SiO2 in No. 9 by optB88-vdW -> mean atomic volume 13.7 Å³ per atom; vs expt.: volume = 14.74 Å³/atom (diffraction)
barium nickel oxide (Ba3NiO4) in No. 167, under uniaxial strain of +1.2% in the [11-20] direction by GGA-PBEsol -> net magnetic moment μ 0.25 μ_B/atom
Be-Co compound Be5Co in No. 216 by r²SCAN -> computed Eg 0.00 eV
SO3 in No. 182 by HSE -> computed smallest direct gap 0.904 eV